ordered BiSbS₁.₅Te₁.₅ (R3m, rhombohedral) | r²SCAN+D3(BJ) | computed VBM–CBM gap: 0.5 eV
ordered Sn₀.₇₅Ge₀.₂₅O₂ (Immm, orthorhombic) | PBE0@PBE | computed VBM–CBM gap: 3.1 eV
alpha-PbO2-type tin dioxide (Pbcn, orthorhombic) | HSE06@PBE | computed VBM–CBM gap: 3.0 eV [experimental value: SnO2 (Pbcn): band gap 3.74 eV (film, optical transmission)]
ordered Ta₀.₂₅Nb₀.₇₅N (P3m1, trigonal), at 6 GPa | DFT (LDA) | computed VBM–CBM gap: 0.0 eV
LiOH (lithium hydroxide) (P4/nmm, tetragonal), +0.75% uniaxial strain parallel to [100] | GLLB-SC | computed VBM–CBM gap: 8.3 eV
ordered Ba₀.₅Sr₀.₅TiO₃ (R3m, rhombohedral), (0001)-plane biaxial strain: -2% | HSEsol | computed VBM–CBM gap: 3.4 eV [experimental value: Ba0.5Sr0.5TiO3 (alloy, Pm-3m): optical gap 3.05 eV (film, spin-coated at 5500 rpm on Si(100), annealed 850 C, reflectance Tauc plot)]
Sc₃GaO₆ (R3, rhombohedral), at 8 GPa | PBE0 | computed VBM–CBM gap: 7.2 eV
ordered MgS₀.₅Se₀.₅ (P3m1, trigonal) | HSE03 | computed VBM–CBM gap: 3.7 eV
cubic strontium titanate | GW (G0W0@PBE) | computed VBM–CBM gap: 3.3 eV [experimental value: band gap 3.2 eV (298 K)]
MoO₃ (molybdenum trioxide), two-dimensional crystal | HSE06@PBE | computed VBM–CBM gap: 3.2 eV
PbSc₂HfO₆ (P4/mmm, tetragonal) | HSEsol | computed VBM–CBM gap: 1.7 eV
Sn₃S₅Se (P3m1, trigonal), +3% [0001] uniaxial strain, lateral dimensions fixed | HSE06@PBE | computed VBM–CBM gap: 1.4 eV
CuAu-ordered Ga₀.₅Al₀.₅N (P4̄m2, tetragonal), at 12 GPa | WC | computed VBM–CBM gap: 3.2 eV
ordered Cs₀.₅Rb₀.₅LuSe₂ (P1̄, triclinic), chemically ordered, P1̄ | HSE06@PBE | computed VBM–CBM gap: 2.8 eV
ordered MoS₀.₅Se₁.₅ (P6̄m2, hexagonal), +1.5% (0001) biaxial strain, out-of-plane dimension fixed | HSE06@PBE | computed VBM–CBM gap: 0.8 eV
MnCu₃ (Cmmm, orthorhombic) | TPSS (remark: not the ground state) | computed VBM–CBM gap: 0.0 eV
NbWZrS₆, two-dimensional crystal | GFN1-xTB (tight binding) | computed VBM–CBM gap: 0.0 eV
Nb₂MnB₂ (P4/mbm, tetragonal), FM state | DFT-PBE | computed VBM–CBM gap: 0.0 eV
SnMoS4 (P-6m2) | LAK | computed VBM–CBM gap: 0.3 eV
ordered Mg₀.₅Cd₀.₅S₀.₅Se₀.₅ (P3m1, trigonal), (101̄0)-plane biaxial strain: -0.8% | GW (G0W0@PBE) | computed VBM–CBM gap: 2.3 eV
Sn2Ge3Te5 (Cm), +2.4% biaxial strain in the (001) plane, other dimensions held | TASK | computed VBM–CBM gap: 0.8 eV
ferroelectric LiNbO3 (R3c) | GLLB-SC | computed VBM–CBM gap: 6.0 eV [experimental value: band gap 4.09 eV (UV absorption edge)]
TiSi2O6 (C222) | HSEsol | computed VBM–CBM gap: 5.8 eV
Pb₂SnNb₃O₉ (P3̄m1, trigonal), +1% uniaxial strain parallel to [112̄0] | vdW-DF-cx | computed VBM–CBM gap: 0.0 eV